DFT results

ordered Ga0.75Al0.25P0.25As0.75 (space group R3m)
functional: r²SCAN0
calculated minimum direct band gap: 2.904 eV

ordered In0.25Al0.75P0.5As0.5 (space group Cm)
functional: B1WC
calculated minimum direct band gap: 2.565 eV

ordered Ga0.75Al0.25As0.25Sb0.75 (space group Cm)
functional: DFT (PBEsol)
remark: doubtful: the gap is so narrow that the bands may be crossed or inverted
calculated minimum direct band gap: 0.090 eV

La3YSc4S12 (space group Pm)
functional: vdW-DF2
calculated minimum direct band gap: 1.724 eV

SbNbO4 (space group Cmc21), -0.8% biaxial strain parallel to (001)
functional: HSEsol
calculated minimum direct band gap: 3.503 eV
measured: unstrained SbNbO4 (Pna21): band gap 3.12 eV (powder)

RaSrBiAsO6 (space group R3)
functional: HISS+SOC
calculated minimum direct band gap: 4.092 eV

KLaTe2 (space group R-3m)
functional: r²SCAN+D4
calculated minimum direct band gap: 2.484 eV

zircon-type scandium orthovanadate (space group I41/amd), under 8 GPa
functional: vdW-DF2
calculated minimum direct band gap: 2.445 eV
measured: ScVO4 (I41/amd) at ambient pressure: optical gap 3.49 eV (77 K, lowest band of the luminescence excitation spectrum)

NaIn2GaI4 (space group P2/m), -0.75% axial strain in the [001] direction
functional: hybrid DFT (HSE06)
calculated minimum direct band gap: 1.920 eV

MoTe2 (space group P-6m2), +3% biaxial strain in the (0001) plane
functional: hybrid DFT (HSE06)
calculated minimum direct band gap: 1.290 eV
measured: MoTe2 (P63/mmc): smallest direct gap 1.06 eV (roughly, as the A exciton's energy, at an unstated temperature, by spectroscopic ellipsometry, on exfoliated multilayer flakes)

ordered Mg2Ge0.5Si0.5O4 (space group P3m1)
functional: RS-DDH
calculated minimum direct band gap: 7.590 eV

Ag2CdSiSeTe3 (space group Cm)
functional: hybrid DFT (HSE06)
calculated minimum direct band gap: 1.096 eV